Simulation summary

| formula | space group | system | method | remark | result | lab value |
|---|---|---|---|---|---|---|
| LiAlO2 | P41212 | (001) surface, 4.7 Å film | HSE06@PBE | - | theoretical smallest direct gap 5.114 eV | - |
| m-lithium metazirconate | - | (010) surface, thickness t = 4.5 Å | BLYP | - | theoretical band gap 1.71 eV | bulk Li2ZrO3 (C2/c): smallest direct gap = 5.5 eV (powder, UV-vis diffuse reflectance) |
| In3Pt2Sn | R3m | - | PBEsol | - | density of states within about 0.4 eV of the Fermi level 0.380 states/eV per atom | - |
| AuCuIn2 | P-3m1 | (10-10) surface, thickness t = 14.6 Å | PBEsol | - | surface energy 0.83 J/m² | - |
| Hg5In2Te8 | I-4m2 | Tl_{Hg} (site 1 of 2), 1 in every 10 substituted | PBEsol | - | lattice constant a 9.212 Å; lattice constant c 12.40 Å; mean distance from the doped site to its 4 nearest neighbours 2.956 Å; change in volume per atom 1.453 % | - |
| GST124 | R-3m | (10-11) surface, thickness t = 7.3 Å | PBEsol | - | mean distance to the nearest neighbour 2.819 Å; distance between the film's outermost nuclei 7.389 Å; shortest distance between two atoms 2.709 Å | - |
| ClFNa2 | P4/mmm | (110) surface, thickness t = 13.3 Å | HSE06 | - | theoretical band gap 6.67 eV | - |
| BiSb3Se3Te3 | Cm | neutral Va_{Se} (next to 6 Sb), supercell of 30 atoms | HSE06 | - | theoretical widest gap near the Fermi level 0.531 eV; theoretical gap between filled and empty levels 0.531 eV | - |
| CdHgS3Zn | P3m1 | neutral Hg_{Zn}, +2% biaxial epitaxial strain on (0001) (ordered-phase indexing), 24-atom simulation cell | PBE | - | mean outward shift of the defect site's first shell of neighbours 0.161 Å; largest shift of a host atom 0.175 Å | - |
| MoS3TeW | - | two-dimensional (2D) nanosheet | PBE | - | energy of formation -0.65 eV per atom | - |
| Mg4O7Zn3 | C2/m | Cl_{O} (site 4 of 4), 1 in every 21 substituted | PBE | - | lattice constant a 9.864 Å; lattice constant b 4.314 Å; lattice constant c 6.872 Å; mean distance from the doped site to its 6 nearest neighbours 2.429 Å; change in volume per atom 5.169 % | - |
| AsSZn | Pnma | (010) surface, thickness t = 5.5 Å | LDA | doubtful: it includes the strain energy of another functional's geometry | surface energy 0.66 J/m² | - |